Computed values

crystal; space group; case; lab value; theory; result
ordered CuIn0.5Ga0.5Se2; I-4; (001) in-plane biaxial strain of +3%; -; PBE; "lattice constant a 5.949 Å; lattice constant c 11.14 Å; density 5.288 g/cm³; mean distance to the nearest neighbour 2.490 Å; shortest distance from Se to its first shell of neighbours 2.456 Å; longest distance from Se to its first shell of neighbours 2.656 Å"
potassium fluoride; -; two-dimensional structure; -; HSE06; electron affinity 0.9 eV
SSeW; R3m; -; SSeW (alloy, P63/mmc): optical gap = 1.77 eV (1 layer, micro-photoluminescence peak); PBE0@PBE; calculated smallest direct gap 2.946 eV
ZrVP; Pnma; -; -; r2SCAN; density of states within about 0.4 eV of the Fermi level 0.461 states/eV per atom
titanium dioxide(B); -; -3% [010] uniaxial strain; -; PBEsol; "energy relative to the unstrained cell 8.519 meV/atom; uniaxial stress, positive in tension -7.278 GPa"
GeO6Si2; C222; -; -; r2SCAN; volume 15 Å³/atom
ordered HfS0.25Se1.75; P3m1; -; -; rev-vdW-DF2; volume 24 Å³/atom
ordered AlP0.25As0.5Sb0.25; Pmm2; +0.5% [001] uniaxial strain; -; GFN1-xTB (tight binding); volume 22 Å³/atom